B20 RhSi was studied in PET-OMat-S (machine-learned potential), where its Voigt–Reuss–Hill shear modulus equals 82.83 GPa, its Young's modulus (Voigt–Reuss–Hill average) equals 219.9 GPa, its elastic constant C11 equals 303.1 GPa, its elastic constant C12 equals 167.1 GPa, its elastic constant C44 equals 94.48 GPa and its isotropic Poisson ratio (VRH) equals 0.327.
Within PBEsol, phenacite-type Ge3N4 (+1.5% uniaxial strain along [1-100]) is found to have an electron effective mass of 0.25 m_0.
Within PET-OMat-S+D3(BJ) (machine-learned potential), Cu2CoSnS4 in Fmm2 (+1% biaxial strain in the (001) plane) is found to have a volume per atom of 19.1 Å^3/atom. Experimentally, unstrained Cu2CoSnS4 (I-42m) has a volume of 19.63 Å³/atom (diffraction).
Within r²SCAN, an isolated sheet of GeS (on the lattice of GeSe) is found to have a conduction band minimum below the vacuum level of 3.51 eV.
Within PBE, Zn2SSe in P3m1 is found to have a min. optical phonon freq. at Γ (imag. as negative) of 59.33 cm⁻¹ and an ε∞ (isotropic average) of 6.495.
Sr4Fe4O11 in Cmmm (-3% uniaxial strain along [001], other dimensions held) was studied in PBEsol, where its magnetic moment equals 0.72 Bohr magnetons per atom.
Within PBE, an isolated sheet of BiSbTe3 is found to have a lattice parameter a of 4.369 Å, a b-axis lattice constant of 7.586 Å, a mean NN distance of 3.065 Å and a thickness between the outermost atoms of 7.526 Å.
Ga3AlP4 in Amm2 (at 1.5 GPa) was studied in rSCAN (remark: doubtful), where its electron effective mass equals 0.51 m_0.